Simulation summary

BeSiCS, free-standing 2D crystal
functional: r2SCAN
remark: doubtful
IP: 5.0 eV

K<sub>2</sub>PdC<sub>2</sub> (space group P-3m1, #164), +2.4% uniaxial strain along [0001]
functional: rSCAN
cell volume per atom: 24 Å^3/atom

WMoSe<sub>4</sub>, free-standing 2D crystal, +2.25% uniaxial strain in its plane, at right angles to a shortest lattice vector
functional: MACE-MPA-0 (machine-learned potential)
minimum optical phonon frequency ω<sub>min</sub> at the Γ point (imaginary modes negative): 97.92 1/cm

hexagonal La<sub>2</sub>O<sub>3</sub>, +6.75% shear strain between [1-100] and [11-20]
functional: WC
remark: without LO-TO splitting
highest optical phonon frequency at Γ: 443 1/cm
expt.: unstrained La2O3 (P-3m1): highest zone-centre phonon = 408 cm⁻¹ (single crystal, Raman spectroscopy)

RbSrLaTeO<sub>6</sub> (space group F-43m, #216), +1.6% biaxial strain in the (111) plane, other dimensions held
functional: PBE
remark: doubtful: the cells may differ in a second way, such as a distortion that only some of them made, so their differences needn't come from the stated change
energy difference ΔE with respect to the unstrained lattice: 1.305 meV/atom
average in-plane stress (tensile positive): 2.508 GPa

Pd<sub>2</sub>Si (space group Fm-3m, #225), +1% biaxial strain in the (001) plane
functional: PBEsol
ρ<sub>calc</sub>: 8.819 g/cm3
mean nearest-neighbour distance: 2.452 Å
d<sub>min</sub>(Pd–first shell): 2.452 Å
distance from Pd to its farthest first-shell neighbor: 2.452 Å
strain component in the direction normal to (001): -1.894 %
expt.: unstrained Pd2Si (P-62m): density = 9.59 g/cm³

CdZnF<sub>4</sub> (space group Cmmm, #65)
functional: PBEsol+D3
calculated E<sub>g</sub>^dir: 3.171 eV

LiAgGeS<sub>3</sub> (space group P2<sub>1</sub>, #4), +2% biaxial strain in the (001) plane
functional: HSE03
calculated E<sub>g</sub>^dir: 2.325 eV